## Al2SeTe, 2D slab
r2SCAN meta-GGA results
calculated E_g (direct): 2.496 eV

## 2H-SiC [P63mc], -0.75% biaxial strain in the (0001) plane
DFT-LDA results
calculated E_g (direct): 3.991 eV
observed: unstrained SiC (cubic, F-43m): smallest direct gap = 6.0 eV (300 K)

## Ba2O6TiZr [P4/mmm]
HSE03 results
calculated E_g (direct): 3.116 eV

## NaORb [P4/nmm], at 3 GPa
HSE06@PBE results
calculated E_g (direct): 2.857 eV

## Cu2InO4Sc [P2/m], on the lattice of Cu2InAlO4
DFT (PBE) results
calculated E_g (direct): 1.432 eV

## Ga4Se3Te [P3m1]
HSE06 hybrid DFT results
calculated E_g (direct): 1.416 eV

## CuAu-ordered AsGa2P
PBE+D3(BJ) results
calculated E_g (direct): 0.966 eV
observed: GaP0.5As0.5 (alloy, F-43m): smallest direct gap = 2.04 eV (polycrystal, 1e+17 carriers per cm³, 300 K, electroreflectance)

## CsF6RbSn [P3m1]
HSE06 hybrid DFT results
calculated E_g (direct): 7.846 eV

## YCl3, sheet
DFT (PBEsol) results
calculated E_g (direct): 5.065 eV

## BrI2PbRb [Pmmm], at 1.5 GPa, started as Pmmm
DFT (PBEsol) results
calculated E_g (direct): 2.015 eV

## O2SnZn [P4mm]
rev-vdW-DF2 results
calculated E_g (direct): 1.917 eV

## rocksalt BrLi, +5.4% shear strain between [001] and [110]
r2SCAN meta-GGA results
calculated E_g (direct): 5.686 eV
observed: unstrained BrLi (Fm-3m): optical gap = 7.2 eV (lowest absorption peak)

## Al4MgO8Zn [F-43m], +3.6% biaxial strain in the (001) plane
RPBE+D3 results
calculated E_g (direct): 4.082 eV

## MgZn5S6 [P3m1]
HSE06+D3(BJ) results
calculated E_g (direct): 3.525 eV

## Al3As3GaP [Pm]
GW (G₀W₀@PBE) results
calculated E_g (direct): 2.091 eV

## B2InN3 [Cm]
GW (G₀W₀@PBE) results
calculated E_g (direct): 3.636 eV

## layered hexagonal AlN [P63/mmc]
GW (G₀W₀@PBE) results
calculated E_g (direct): 4.754 eV
observed: AlN (F-43m): smallest direct gap = 5.93 eV (film, spectroscopic ellipsometry)

## BaO6SrZr2 [I-42m]
HSE06@PBE results
calculated E_g (direct): 5.390 eV

## hexagonal BN, +1.6% uniaxial strain along [1-100], other dimensions held
HSE06@PBE results
calculated E_g (direct): 4.726 eV
observed: BN (hexagonal (layered), P63/mmc): smallest direct gap = 6.42 eV (film, 300 K, photocurrent excitation spectroscopy)

## 4H-SnSe2 [P63mc]
HSE06@PBE results
calculated E_g (direct): 1.345 eV
observed: SnSe2 (CdI2 type, P-3m1): smallest direct gap = 1.62 eV (single crystal, 300 K, forbidden direct transitions, optical absorption edge)

## Al2BaO6Zr [R32]
HSE06 hybrid DFT results
calculated E_g (direct): 4.546 eV

## Cs2S3 [Cmc21]
DFT-LDA results
calculated E_g (direct): 1.294 eV

## MoSe8W3 [Pmm2]
GLLB-SC results
calculated E_g (direct): 1.447 eV

## InGa3Se2S2 [P3m1], +1% biaxial strain in the (0001) plane
HSE06@PBE results
calculated E_g (direct): 1.455 eV